DFT results

Ba3Si2Te2 (P2/c) | r2SCANh | computed band gap: 1.7 eV
LiCd12Zn3HTe15 (R3m) | HSEsol | computed band gap: 2.0 eV
Rb11La8Ta12O47(OH) (P1) | DFT-HSE06 | computed band gap: 5.9 eV
Sr3SbBO3 (P6_3/mmc) | DFT-HSE06 | computed band gap: 2.9 eV
CsPt2Cd3 (Cmcm) | DFT-r2SCAN | computed band gap: 0.0 eV
K2Mo6Se3S3 (P-3) | r2SCAN+rVV10 | computed band gap: 0.2 eV
tetragonal PbVO3 | DFT-HSE06 | computed band gap: 3.0 eV
K2Zn2Ga7P9 (Imm2) | r2SCAN+rVV10 | computed band gap: 1.2 eV
CaMg15Ge16AsN31 (P1) | DFT-HSE06 | computed band gap: 3.2 eV
Hf4As8O27 (P2_1) | DFT-HSE06 | computed band gap: 4.6 eV
MoPoTe (P63mc) | optB86b-vdW | computed band gap: 0.7 eV
MgSeO4·2H2O (I-43d) | DFT-HSE06 | computed band gap: 6.1 eV
β-PdCu | revTPSS | computed band gap: 0.0 eV; vs experimental value: band gap 0 eV (metallic, no gap)
Sm2NiSiI (P-6m2) | DFT-r2SCAN (remark: 4f levels left out) | computed band gap: 0.0 eV
KVN2 (Cmce) | r2SCAN+rVV10 | computed band gap: 1.4 eV
Cs2GeTe3 (C2/m) | DFT-HSE06 | computed band gap: 1.6 eV
Cs2SnGeS4 (P-1) | r2SCAN+rVV10 | computed band gap: 2.8 eV
Gd3AlS6 (Cmc2_1) | DFT-HSE06 | computed band gap: 3.1 eV
NaGeB3O7 (Pna2_1) | DFT-HSE06 | computed band gap: 6.5 eV
Zn15SiSe6S10 (R3m) | DD-RSH-CAM with spin-orbit coupling | computed band gap: 2.3 eV
TaAlSi (Fdd2) | DFT-HSE06 | computed band gap: 0.0 eV
Ta4V2Re4O29 (C2) | DFT-HSE06 | computed band gap: 2.8 eV
La2IrTa3O12 (P2_1) | r2SCANh | computed band gap: 2.8 eV
Ba3Si6O9N4 (P3) | DFT-HSE06 | computed band gap: 6.0 eV